Computed values

Compound	Symmetry	Case	Theory	Result	measured
ScMg3	Fm-3m	-	r²SCAN	G 31 GPa; modulus of elasticity 77 GPa	-
Pb3TiO5	P21	lithium dopant on a lead site (Li_Pb)	r2SCAN, against HSE06's band edges	acceptor level position above Ev 0.51 eV; depth of the defect's deepest level from the nearer band edge 0.51 eV; defect emission peak energy 2.25 eV; classical carrier capture barrier ΔEb 1.61 eV	-
Ca15Cu16MnO32	I4/mmm	-	r2SCAN+U	ρ 4.87 g/cm^3; energy relative to competing phases 51 meV/atom	-
GeSiSe4	I-4	(100) surface	r²SCAN	surface energy σ 0.40 J m-2	-
NaInS2	Pna21	-	r²SCAN	volume per atom 26.9 A^3/atom	NaInS2 (R-3m): volume = 20.76 Å³/atom (diffraction)
Sr4GeN4	C2/c	-	r²SCAN	net spin moment 0.00 μB per atom	-
(11-21) Rh3Cu2Sb surface	P-62m	sites: 2	RPA, on RPBE's structures	RPA adsorption energy of CO -1.70 eV	-
Ag2CdSiS4	I-42m	(001) surface	r2SCAN+rVV10	surface energy σ 0.47 J m-2	-
AuHg	Pm-3m	-	r²SCAN	volume per atom 19.6 A^3/atom	-
orthorhombic InVO4	-	-	r²SCAN	ρ 4.69 g/cm^3; energy relative to competing phases -44 meV/atom; cohesion energy 5.35 eV per atom	InVO4 (phase not stated): density = 4.61 g/cm³ (crystalline phase)
AgMgGaTe3	Cm	-	HSE06	net spin moment 0.00 μB per atom	-
Tb2FeCo3	R-3m	-	r²SCAN	formation enthalpy -0.11 eV per atom	-
SrAu11Sn	C2/m	-	r²SCAN	formation enthalpy -0.21 eV per atom	-
(10-3) SnH4 surface	C2/c	-	r2SCAN+rVV10	surface energy σ 0.09 J m-2	-
BaPb2Bi2	R-3m	-	r2SCAN+rVV10	G 18 GPa; modulus of elasticity 44 GPa	-
Bi8MoSb3S16Br4	P-1	-	r2SCAN+rVV10	net spin moment 0.00 μB per atom	-